Simulation summary

Task: estimate the GFN1-xTB (tight binding) result for Si5C [P2/m] (-0.75% biaxial strain in the (001) plane).
Answer: density of states N(E) averaged over approximately EF ± 0.4 eV 0.172 states/eV per atom, E_strain 1.420 meV/atom and mean in-plane normal stress in the tension-positive convention -1.643 GPa

Q: What does DFT-PBEsol give for orthorhombic CoIn₂ [Fddd] (at 7.5 GPa)?
A: The density of states N(E) averaged over approximately EF ± 0.4 eV is 0.882 states/eV per atom.

Task: estimate the MS-B86bl result for tetragonal Ti₂Rh₂Co₂ZnAl [P4̄m2] (P-4m2 order with 67% unlike pairs).
Answer: density of states N(E) averaged over approximately EF ± 0.4 eV 0.593 states/eV per atom

Task: estimate the SOGGA result for trigonal NbMn₃Ga₂C₂ [P3m1] (spins alternating (11-20) planes).
Answer: density of states N(E) averaged over approximately EF ± 0.4 eV 0.803 states/eV per atom and maximum site-projected spin moment 1.748 μB

Q: What does MS1 give for monoclinic Y₆As₂SbBi₃ [C2/m] (-4.5% uniaxial strain along [100], other dimensions held)?
A: The density of states N(E) averaged over approximately EF ± 0.4 eV is 0.151 states/eV per atom.

Q: What does WC give for monoclinic Ag₇AuCd₂Sb [Cm]?
A: The density of states N(E) averaged over approximately EF ± 0.4 eV is 0.267 states/eV per atom.

Task: estimate the r2SCAN+rVV10+SOC result for trigonal ZrSnPt₃Se₁₀ [P3m1] (-0.8% biaxial strain in the (0001) plane).
Answer: density of states N(E) averaged over approximately EF ± 0.4 eV 0.123 states/eV per atom

Task: estimate the DFT-PBEsol result for orthorhombic Cu₂MnSnS₄ [Aem2].
Answer: density of states N(E) averaged over approximately EF ± 0.4 eV 0.377 states/eV per atom, spin polarization P close to the Fermi level 13.74 % and maximum site-projected spin moment 3.645 μB
When Cu2MnSnS4 (I-42m) is measured, the ordered moment is 4.28 μB (for Mn, at 2 K, by neutron diffraction, on a single crystal).

Q: What does SOGGA give for low-temperature orthorhombic La₂NiO₄?
A: The density of states N(E) averaged over approximately EF ± 0.4 eV is 0.241 states/eV per atom, the spin polarization P close to the Fermi level is -36.61 % and the maximum site-projected spin moment is 1.022 μB.
Experimentally, it has an ordered moment of 1.7 μB (for Ni, roughly, by neutron diffraction).

Q: What does PBEsol+D3 give for monoclinic BaZn₂ [C2/c]?
A: The density of states N(E) averaged over approximately EF ± 0.4 eV is 0.673 states/eV per atom.

Task: estimate the optB88-vdW result for monoclinic Y₆N₅F [C2/m] (+2% biaxial strain in the (001) plane, other dimensions held).
Answer: density of states N(E) averaged over approximately EF ± 0.4 eV 0.221 states/eV per atom

Q: What does vdW-DF-C09 give for orthorhombic Ta₄CoNi₃Si₄ [Pmm2]?
A: The density of states N(E) averaged over approximately EF ± 0.4 eV is 0.436 states/eV per atom.

Q: What does DFT-r2SCAN give for NbPd6Cu [Cmmm] (Cmmm order)?
A: The density of states N(E) averaged over approximately EF ± 0.4 eV is 0.732 states/eV per atom and the energy relative to the ordered P4/mmm structure is 30.16 meV/atom.

Task: estimate the r2SCAN+SOC result for orthorhombic NbRh [Pmma].
Answer: density of states N(E) averaged over approximately EF ± 0.4 eV 0.863 states/eV per atom

Q: What does DFT-r2SCAN give for orthorhombic Co₁₀NiPtAl₄ [Imm2] (-4.5% uniaxial strain along [100]) (remark: doubtful: the cells may be in different spin or electronic states, so their differences needn't come from the stated change)?
A: The density of states N(E) averaged over approximately EF ± 0.4 eV is 0.877 states/eV per atom, the spin polarization P close to the Fermi level is -66.45 % and the maximum site-projected spin moment is 1.661 μB.

Q: What does DFT-HSE06 give for orthorhombic Fe₂Rh₅Si [Pbam]?
A: The density of states N(E) averaged over approximately EF ± 0.4 eV is 0.310 states/eV per atom, the spin polarization P close to the Fermi level is -2.41 % and the maximum site-projected spin moment is 3.696 μB.